formula  space group  method  result  experiment
NbCuK2S4  No. 70  SCAN  heat of formation -1.2 eV/atom  -
arcanite (K2SO4)  -  r²SCAN0  cell volume per atom 15 Å^3/atom  volume 15.52 Å³/atom (296 K, diffraction)